Calculated properties

Crystal  Space group  Method  Average volume per atom [Å³/atom]  observed
rhombohedral DyCrO3  R3c, no. 161  r²SCAN+U  11.1  DyCrO3 (Pnma): volume 11.01 Å³/atom (diffraction)